Task: estimate the r2SCAN result for CsRb2RhF6 (R-3) (remark: doubtful).
Answer: electron effective mass 3.48 m0

Task: estimate the B3PW91 result for AuS (C2/m).
Answer: theoretical direct band gap 2.686 eV

Task: estimate the LDA result for TiW2Ir (P42/mmc).
Answer: atomic volume 15.0 Å^3/atom

Q: What does PBEsol give for Sc5GaN6 (Pmmm) (remark: without LO-TO splitting)?
A: The highest phonon wavenumber at q = 0 (without LO–TO splitting) is 661 1/cm.

Task: estimate the r2SCAN result for W2AuPd3 (Pmm2) (under uniaxial strain of +2.4% in the [001] direction, other dimensions fixed).
Answer: lowest q = 0 optical phonon frequency ν_opt (minus sign if imaginary) 68.07 1/cm

Q: What does PBEsol give for Ge3Pb3C2 (Pmm2)?
A: The density of states N(E) averaged over approximately EF ± 0.2 eV is 0.299 states/eV per atom.

Q: What does PBEsol give for K2AlGaTe4 (I-42m)?
A: The electron effective mass is 0.29 m0.

Task: estimate the HSE06 result for 9R-BaRuO3 (R-3m) (-0.8% uniaxial strain along [0001]).
Answer: density of states N(E) averaged over approximately EF ± 0.4 eV 0.351 states/eV per atom, E_strain 0.623 meV/atom and uniaxial stress σ (positive in tension) -1.899 GPa

Q: What does HSE06 give for MgLa2Zn (Fm-3m)?
A: The lowest q = 0 optical phonon frequency ν_opt (minus sign if imaginary) is 89.17 1/cm.

Q: What does HSE06 give for CsLiI2 (P4/nmm)?
A: The theoretical direct band gap is 5.061 eV.

Q: What does r2SCAN-L give for Ba2AgCuS4 (P4/mmm)?
A: The density of states N(E) averaged over approximately EF ± 0.2 eV is 0.358 states/eV per atom.

Q: What does PBEsol give for FeCo3Ga4 (P4/mmm) (remark: doubtful)?
A: The density of states N(E) averaged over approximately EF ± 0.2 eV is 0.567 states/eV per atom and the DOS spin polarization near EF is -19.31 %.

Task: estimate the HSE06 result for BeHg2Zn2Se5 (I-4m2) (-1.2% uniaxial strain along [100]).
Answer: theoretical direct band gap 1.308 eV, E_strain 0.753 meV/atom and uniaxial stress σ (positive in tension) -0.838 GPa

Task: estimate the r2SCAN result for MgS2 (R-3m).
Answer: maximum zone-centre vibrational frequency of the computational cell 522.4 1/cm

Task: estimate the r2SCAN result for CsBiS2 (R3m).
Answer: electron effective mass 0.26 m0

Q: What does WC give for β-Mg2Si?
A: The atomic volume is 21.1 Å^3/atom.
Experimentally, it has a volume of 21.34 Å³/atom (diffraction).